DFT results

BeZnO2 (space group #156), -1.5% uniaxial strain along [1-100], other dimensions held
functional: PBE
remark: without LO-TO splitting
highest phonon wavenumber at q = 0 (without LO–TO splitting): 831 cm^-1

CuAu-ordered silver indium diselenide
functional: optB88-vdW
remark: without LO-TO splitting
highest phonon wavenumber at q = 0 (without LO–TO splitting): 196 cm^-1
experiment: AgInSe2 (I-42d): highest zone-centre phonon = 219 cm⁻¹ (single crystal, polarised far-infrared reflectivity at room temperature)

W2MoO9 (space group #123)
functional: CHGNet 0.3.0 (machine-learned potential)
remark: without LO-TO splitting
highest phonon wavenumber at q = 0 (without LO–TO splitting): 819 cm^-1

CaZn2P2 (space group P-3m1), +2% biaxial strain in the (0001) plane, other dimensions held
functional: PBEsol
remark: without LO-TO splitting
highest phonon wavenumber at q = 0 (without LO–TO splitting): 287 cm^-1

beta-NaFeO2-type LISe, -3% biaxial strain in the (010) plane
functional: PBEsol
remark: without LO-TO splitting
highest phonon wavenumber at q = 0 (without LO–TO splitting): 369 cm^-1

Ti4NbN5 (space group #12)
functional: GFN1-xTB (tight binding)
remark: without LO-TO splitting
highest phonon wavenumber at q = 0 (without LO–TO splitting): 472 cm^-1

chalcopyrite BeSiAs2 (space group #122)
functional: PBE
remark: without LO-TO splitting
highest phonon wavenumber at q = 0 (without LO–TO splitting): 542 cm^-1

CaCuOSe (space group #47)
functional: LDA
remark: without LO-TO splitting
highest phonon wavenumber at q = 0 (without LO–TO splitting): 444 cm^-1

NbTiGe2Si2 (space group F222)
functional: PBE
remark: without LO-TO splitting
highest phonon wavenumber at q = 0 (without LO–TO splitting): 360 cm^-1

cubic boron phosphide, -3% biaxial strain in the (001) plane
functional: GFN1-xTB (tight binding)
remark: without LO-TO splitting
highest phonon wavenumber at q = 0 (without LO–TO splitting): 820 cm^-1
experiment: unstrained BP (zinc blende, F-43m): highest zone-centre phonon = 794 cm⁻¹ (300 K, Raman scattering)

ordered CsI0.75Br0.25 (space group #229), at 6 GPa
functional: PBE
remark: without LO-TO splitting
highest phonon wavenumber at q = 0 (without LO–TO splitting): 119 cm^-1

YGaAlN3 (space group Imm2)
functional: PBE
remark: without LO-TO splitting
highest phonon wavenumber at q = 0 (without LO–TO splitting): 603 cm^-1

AlGaO3 (space group #161)
functional: PBE
remark: without LO-TO splitting
highest phonon wavenumber at q = 0 (without LO–TO splitting): 684 cm^-1

ε-gallium(II) selenide
functional: PBE+D4
remark: without LO-TO splitting
highest phonon wavenumber at q = 0 (without LO–TO splitting): 335 cm^-1
experiment: highest zone-centre phonon = 307.1 cm⁻¹ (epsilon (2H) layered polytype, 294 K, Raman scattering)

cuprite-type argentous oxide
functional: PBEsol
remark: without LO-TO splitting
highest phonon wavenumber at q = 0 (without LO–TO splitting): 566 cm^-1
experiment: highest zone-centre phonon = 540 cm⁻¹ (powder, 300 K, far-infrared absorption)

MoSTe (space group #160), -1% uniaxial strain along [1-100]
functional: PET-OMat-S+D3(BJ) (machine-learned potential)
remark: without LO-TO splitting
highest phonon wavenumber at q = 0 (without LO–TO splitting): 429 cm^-1

SiGe (space group P3m1), at 4 GPa
functional: GFN1-xTB (tight binding)
remark: without LO-TO splitting
highest phonon wavenumber at q = 0 (without LO–TO splitting): 469 cm^-1
experiment: Si0.5Ge0.5 (diamond-type random alloy, Fd-3m): highest zone-centre phonon = 490 cm⁻¹ (film, 300 K, Raman scattering)

Hf2ZrNbSi4 (space group Pmm2)
functional: PET-MAD-S 1.6 (machine-learned potential)
remark: without LO-TO splitting
highest phonon wavenumber at q = 0 (without LO–TO splitting): 374 cm^-1

Sc5InN6 (space group #12)
functional: PET-MAD-S 1.6+D3(BJ) (machine-learned potential)
remark: without LO-TO splitting
highest phonon wavenumber at q = 0 (without LO–TO splitting): 665 cm^-1

Al3AsSb2 (space group P3m1)
functional: r2SCAN+D3(BJ)-ATM
remark: without LO-TO splitting
highest phonon wavenumber at q = 0 (without LO–TO splitting): 367 cm^-1

SrTiO3 (space group P4mm), on the lattice of BaTiO3
functional: r²SCAN
remark: without LO-TO splitting
highest phonon wavenumber at q = 0 (without LO–TO splitting): 589 cm^-1
experiment: unstrained SrTiO3 (cubic perovskite, Pm-3m): highest zone-centre phonon = 546 cm⁻¹ (earlier experimental reports)

tetragonal molybdenum disilicide, -2.4% uniaxial strain along [001]
functional: PET-MAD-S 1.6 (machine-learned potential)
remark: without LO-TO splitting
highest phonon wavenumber at q = 0 (without LO–TO splitting): 462 cm^-1
experiment: unstrained MoSi2 (I4/mmm): highest zone-centre phonon = 440 cm⁻¹ (Raman scattering)

W2CSi (space group #166)
functional: PET-OMAD-S (machine-learned potential)
remark: without LO-TO splitting
highest phonon wavenumber at q = 0 (without LO–TO splitting): 770 cm^-1

1T-platinum diselenide, -1.5% biaxial strain in the (0001) plane
functional: rev-vdW-DF2
remark: without LO-TO splitting
highest phonon wavenumber at q = 0 (without LO–TO splitting): 223 cm^-1